Calculated properties

1. wurtzite InN (10-10) [P63mc, hexagonal], 6.1 Å thin film: GGA-PBE theoretical smallest direct gap 0.787 eV; vs experiment: bulk InN (P63mc): band gap = 0.7 eV (300 K, direct)
2. ZrHfO4 [P21/m]: GGA-PBEsol theoretical smallest direct gap 4.454 eV
3. In3Ga2P2As3 (11-20) [R3m, rhombohedral], 4.1 Å thin film: HSE theoretical smallest direct gap 2.559 eV
4. delta-GaSe, free-standing 2D crystal, 4 monolayers: PBE0@PBE theoretical smallest direct gap 2.634 eV; vs experiment: GaSe (P63mc): band gap = 2.3 eV (film, 3 layers, 77 K, scanning tunnelling spectroscopy)
5. CdI2-type NiO2, free-standing 2D crystal, 2 monolayers: HSE theoretical smallest direct gap 2.820 eV
6. Cs2SnCl6 (111) [Fm-3m, cubic], 5.8 Å thin film: HSEsol theoretical smallest direct gap 4.287 eV; vs experiment: bulk Cs2SnCl6 (Fm-3m): optical gap = 4.89 eV (powder, diffuse reflectance)
7. rutile TiO2 (001) [P42/mnm, tetragonal], 8.9 Å thin film: GGA-PBEsol theoretical smallest direct gap 2.504 eV; vs experiment: bulk TiO2 (rutile, P42/mnm): smallest direct gap = 3.2 eV
8. B3 AlP (110), 11.6 Å thin film: GGA-PBE theoretical smallest direct gap 1.701 eV; vs experiment: bulk AlP (F-43m): smallest direct gap = 3.6 eV (298 K)
9. MgCdCl4 [C2/m, monoclinic], free-standing 2D crystal, 3 monolayers: HSE theoretical smallest direct gap 5.458 eV
10. GeSiO4 [P2/c], (001) surface, 4.7 Å film: RPBE theoretical smallest direct gap 3.619 eV
11. In2GaAl2As5 (010) [Cm, monoclinic], 4.1 Å thin film: HSE06@PBE theoretical smallest direct gap 2.457 eV
12. cubic CsO4Cl: PBE0@PBE (remark: doubtful: the cell's symmetry or starting geometry may have kept it from a lower structure) theoretical smallest direct gap 7.986 eV
13. Nb2AsP (010) [Imm2, orthorhombic], 3.4 Å thin film: GGA-PBE (remark: doubtful: the gap is so narrow that the bands may be crossed or inverted) theoretical smallest direct gap 0.067 eV
14. HfTiO4 [P21/c, monoclinic]: WC theoretical smallest direct gap 2.007 eV
15. SiO2, film, in (001) orientation,, thickness ≈ 7 Å, S substituted for the outermost O: HSE06@PBE theoretical smallest direct gap 4.163 eV
16. Pt3Ge2 [Cmcm], (100) surface, 3.5 Å film: GGA-PBE theoretical smallest direct gap 0.242 eV
17. Pb5SeTe4 [R-3m], (11-20) surface, 9.0 Å film: GGA-PBEsol theoretical smallest direct gap 0.913 eV
18. Sn4SSe2Te [Pm]: HSE06@PBE theoretical smallest direct gap 1.218 eV
19. SnGeSeTe (11-20) [R3m, rhombohedral], 6.3 Å thin film: HSE06@PBE theoretical smallest direct gap 1.297 eV
20. MgZnO2 [Pmc21, orthorhombic]: HSE06@PBE theoretical smallest direct gap 3.873 eV; vs experiment: MgZnO2 (alloy, P63mc): band gap = 4.5 eV (film)
21. SnPtS4 [C2/m, monoclinic], free-standing 2D crystal, 1-layer-thick film: LDA theoretical smallest direct gap 1.623 eV
22. CaCd2Sb2 (10-11) [P-3m1, trigonal], 14.2 Å thin film: GLLB-SC theoretical smallest direct gap 0.984 eV
23. Mg2CdO3 (110) [I4/mmm, tetragonal], 6.7 Å thin film: GGA-PBEsol theoretical smallest direct gap 2.225 eV
24. BiSbSe2Te [R3m, rhombohedral], free-standing 2D crystal, 2 monolayers: r²SCAN+rVV10 theoretical smallest direct gap 0.910 eV; vs experiment: bulk BiSbSe2Te (alloy, R-3m): band gap = 0.26 eV (5 K, onset of infrared transmittance)